- TlInCl3 [R3], -0.75% biaxial strain in the (0001) plane: DFT-HSE06 theoretical band gap 2.64 eV
- CuAsS [P-3m1], same cell size and shape as CuAsSe: optPBE-vdW theoretical band gap 0.00 eV
- In6Zr3HfMg2 [I4mm], P = 4.5 GPa: DFT-r2SCAN theoretical band gap 0.00 eV
- CuRh2 [P-3m1]: HISS theoretical band gap 0.00 eV
- AlGa2N3 [I-4m2], biaxially strained by -0.75% in the (110) plane: DFT (LDA) theoretical band gap 2.57 eV [measured: AlGa2N3 (alloy, P63mc): band gap = 4.09 eV (film, photoluminescence peak)]
- InZn2LiSe4 [I-42m]: optB88-vdW theoretical band gap 1.36 eV
- Mo2Ti2S5Se3 [P3m1], +2.25% [11-20]/[1-100] shear strain: BEEF-vdW theoretical band gap 0.00 eV
- SnHgCu2Te4 [I-42m], +2.25% [110]/[001] shear strain: DFT-HSE06 theoretical band gap 0.34 eV
- NbZrSb [I4/mmm]: DFT-HSE06 theoretical band gap 0.00 eV
- ilmenite nickel titanate, uniaxially strained by -1.5% along [0001], zero transverse strain: B3LYP (remark: not the ground state; doubtful: the step to a band edge, which was taken from another method's bands, may not hold here) theoretical band gap 4.15 eV
- Ca8BaAs6 [R-3]: MN12-SX theoretical band gap 2.08 eV
- ordered Ca0.5Sr1.5Zn [P4mm]: optB88-vdW theoretical band gap 0.00 eV
- IrYPO [P4/nmm]: DFT-r2SCAN theoretical band gap 0.00 eV
- Ni6TaSb [Cmmm]: N12-SX theoretical band gap 0.00 eV
- V3AlO6 [R3]: DFT-HSE06 (remark: not the ground state; doubtful) theoretical band gap 1.87 eV
- Ir4Cu3Ge2 [P-3m1]: r2SCAN+rVV10 theoretical band gap 0.00 eV
- MnBaCs2Br6 [P-3m1], same cell size and shape as Cs2SrMnBr6: r2SCANh theoretical band gap 4.16 eV
- InNaRb2Br4 [P2/m]: optB88-vdW theoretical band gap 2.86 eV
- gallium niobate [F-43m]: DFT-HSE06 theoretical band gap 6.59 eV
- Mg2BaO3 [Immm], biaxially strained by +1.6% in the (100) plane: DFT-HSE06 theoretical band gap 4.70 eV
- Hg2Cd2MgTe5 [Imm2]: TM theoretical band gap 0.54 eV
- TaPO5 [P4/nmm]: DFT (LDA) theoretical band gap 3.62 eV
- AlSc2N3 [I4/mmm], uniaxially strained by +2.25% along [001]: GW (G0W0 from r2SCAN) theoretical band gap 1.44 eV
- rock-salt SrO [Fm-3m], -2.4% biaxial strain in the (110) plane: PBEsol+D3 theoretical band gap 3.00 eV [measured: unstrained SrO (Fm-3m): band gap = 5.8 eV]